Simulation summary

With r²SCAN+U, we obtain for rhombohedral calcium uranate a ΔH_f of -3.44 eV per atom. As measured, it has a formation enthalpy of -2002 kJ/mol. Calculations on orthorhombic Hf₂TiB₄ (Immm, #71) with r2SCAN meta-GGA yield a ΔH_f of -0.89 eV per atom. With r2SCAN meta-GGA, we obtain for hexagonal Ba₂AuAlSi₂ (P-6m2, #187) a ΔH_f of -0.57 eV per atom. Calculations on rhombohedral Ba₂LuBiO₆ (R-3, #148) with r2SCAN meta-GGA yield a ΔH_f of -2.68 eV per atom. Calculations on orthorhombic LuBiSe₃ (Pnma, #62) with r²SCAN+rVV10 yield a ΔH_f of -1.18 eV per atom. Calculations on orthorhombic barium cobaltite (Pbcm, #57) with r²SCAN+U yield a ΔH_f of -1.83 eV per atom. Calculations on K2Sr5O6 (R-3m) with r²SCAN+rVV10 yield a ΔH_f of -2.57 eV per atom. Calculations on filled skutterudite ThFe₄P₁₂ with r2SCAN meta-GGA yield a ΔH_f of -0.60 eV per atom. Calculations on monoclinic CsRu(PO₄)₂ (C2/m, #12) with r2SCAN meta-GGA yield a ΔH_f of -2.00 eV per atom. Calculations on rhombohedral Ti₄TaC₂N₃ (R-3m, #166) with r2SCAN meta-GGA yield a ΔH_f of -1.51 eV per atom. With r2SCAN meta-GGA, we obtain for triclinic MgMo₂S₄ (P-1, #2) a ΔH_f of -1.07 eV per atom. Calculations on orthorhombic ditellurium bromide (Imm2, #44) with r²SCAN+rVV10 yield a ΔH_f of -0.12 eV per atom. In experiments on Te2Br (phase not stated), the formation enthalpy is -48.22 kJ/mol (298.15 K, e.m.f.). With r2SCAN meta-GGA, we obtain for NaRh2H6 (P-6m2) a ΔH_f of 0.00 eV per atom. Calculations on tetragonal Na₂LaZn₂P₃ (I4/mmm, #139) with r²SCAN+rVV10 yield a ΔH_f of -0.76 eV per atom. Calculations on trigonal Ba₂Sr₂Ru₂O₉ (P321, #150) with r2SCAN meta-GGA yield a ΔH_f of -2.30 eV per atom. With r2SCAN meta-GGA, we obtain for tetragonal Ba₃TiO₅ (I4cm, #108) a ΔH_f of -3.18 eV per atom. Calculations on SnGeSe2 (R3m) with DFT (PBE) yield a ΔH_f of -0.32 eV per atom. Calculations on rhombohedral Li₃Ac₃P₄ (R-3m, #166) with r²SCAN+rVV10 yield a ΔH_f of -1.37 eV per atom. With r2SCAN meta-GGA, we obtain for monoclinic lead carbonate (Cc, #9) a ΔH_f of -1.47 eV per atom. In the lab, PbCO3 (cerussite, Pnma) shows a formation enthalpy of -699.2 kJ/mol (298.15 K). With r2SCAN meta-GGA, we obtain for monoclinic BaPS₃ (P2₁/c, #14) a ΔH_f of -1.39 eV per atom. With r²SCAN+U, we obtain for orthorhombic LiMn₃O₂(BO₃) (Ama2, #40) a ΔH_f of -2.19 eV per atom. Calculations on monoclinic SnRuS (P2₁/c, #14) with DFT (PBE) yield a ΔH_f of -0.30 eV per atom. Calculations on orthorhombic Li₇Sn₂ (Cmmm, #65) with DFT (PBE) yield a ΔH_f of -0.38 eV per atom. In the lab, it shows a formation enthalpy of -360.9 kJ/mol (powder, calorimetry). Calculations on hexagonal ScHBrCl (P6₃mc, #186) with r²SCAN+rVV10 yield a ΔH_f of -1.71 eV per atom.